When Mg2Y3Al (space group P-3m1, trigonal) is calculated with r²SCAN, the phonon contribution to the basal-plane electrical resistivity at 300 K is 40.13 μΩ·cm, the 300 K lattice-scattering resistivity along c is 40.46 μΩ·cm, the electron-phonon coupling constant λ is 0.312 and the electron mean free path (EMFP) at 300 K is 4.628 nm. We ran r2SCAN+D3(BJ) on ZnN2F2 (space group C2/m) and found that its Hill-averaged shear modulus G_H is 10.40 GPa, its Hill Young's modulus E_H is 27.63 GPa and its Hill-averaged Poisson ratio is 0.329. We ran GGA-PBEsol on ScGaAlN3 (space group I4mm) (at 5 GPa) and found that its volume is 9.6 Å^3/atom. When Ba2N2H (space group C2/c, monoclinic) (-2% isotropic strain within the (001) plane) is calculated with r²SCAN, the volume is 20.3 Å^3/atom. We ran PBEsol+DMFT on FeRh2In (space group Fm-3m) and found that its calculated E_g is 0.00 eV. We ran WC on NbPdGa (space group P-6m2, hexagonal) and found that its volume is 15.5 Å^3/atom. When PdAuSn (space group I4mm) (on the lattice of AgAuSn) is calculated with GGA-PBEsol, the density of states within about 0.2 eV of the Fermi energy is 0.385 states/eV per atom, the Drude ħω_p (rms average over x, y and z) is 6.925 eV, the free-carrier plasma energy in the ab plane is 7.081 eV, the ω_p ∥ c is 6.603 eV, the ⟨ρλ⟩ (orientational average) is 9.811 10⁻¹⁶ Ω m² and the in-plane ρ_0 × λ (⊥ c) is 9.277 10⁻¹⁶ Ω m². When Mg3HgO4 (space group C2/m) is calculated with LDA (remark: doubtful: it includes the strain energy of another functional's geometry), the formation energy per atom is -2.35 eV per atom. When SnGeMoSiO6 (space group R3, rhombohedral) is calculated with r²SCAN, the density of states within about 0.4 eV of the Fermi energy is 0.292 states/eV per atom, the spin polarization near the Fermi level is 100 % and the max. atomic spin moment m_s is 1.730 μ_B. When Rb2Ag2SeTe (space group P-6m2, hexagonal) (-1% isotropic strain within the (10-10) plane) is calculated with r²SCAN (remark: without LO-TO splitting), the highest optical phonon frequency at Γ is 158 1/cm. We ran LDA on CaTl2I4 (space group C2/m) (at 1 GPa) and found that its calculated E_g is 2.50 eV. When Al4NP2As (space group Pmm2, orthorhombic) (under uniaxial strain of -0.5% in the [001] direction) is calculated with LDA, the volume is 17.4 Å^3/atom. We ran SCAN on WAu3 (space group Pmmm, orthorhombic) and found that its density of states within about 0.2 eV of the Fermi energy is 0.540 states/eV per atom and its mean Fermi velocity ⟨v_F⟩ is 4.891 10⁵ m/s. When Al4P2AsSb (space group Pmm2) is calculated with GGA-PBEsol, the electron effective mass is 0.27 m_e. We ran MS1 on KCd2InTe4 (space group I-42m) and found that its formation energy per atom is -0.52 eV per atom. When LaBiO2Br2 (space group P4mm, tetragonal) is calculated with r²SCAN, the D_calc is 6.879 g/cm3, the mean nearest-neighbor separation is 2.649 Å, the a is 4.035 Å, the unit cell dimension c is 8.002 Å and the average first-shell bond length around the Br site is 3.534 Å. When AuAlSiSe4 (space group I-4, tetragonal) is calculated with vdW-DF3-opt1, the volume is 23.6 Å^3/atom. We ran GAM on HfZrSn2Te8 (space group I-4m2, tetragonal) and found that its formation energy per atom is -0.04 eV per atom. When YZrCu2Ge2 (space group P-6m2, hexagonal) is calculated with PET-MAD-S 1.6 (machine-learned potential), the volume is 17.9 Å^3/atom. We ran r²SCAN on HfAg2 (space group P6/mmm, hexagonal) (in the HfCu2 lattice) and found that its mean nearest-neighbor separation is 2.569 Å and its mean distance d_avg of the 3 nearest atoms from the Ag site is 2.439 Å. When HfSiO4 (space group P-42_1m, tetragonal) is calculated with r²SCAN (remark: without LO-TO splitting), the highest optical phonon frequency at Γ is 888 1/cm. Measurements on HfSiO4 (I41/amd) find a highest zone-centre phonon of 1018 cm⁻¹ (Raman spectroscopy). When CdN6 (space group C2, monoclinic) is calculated with GGA-PBEsol, the electron effective mass is 0.87 m_e. We ran rVV10 on PtNO2F6 (space group Cmmm, orthorhombic) (at 2 gigapascals) (remark: without LO-TO splitting) and found that its highest optical phonon frequency at Γ is 2316 1/cm. When IrPtSi2 (space group Pmn21) is calculated with v2-sregTM, the calculated E_g is 0.00 eV.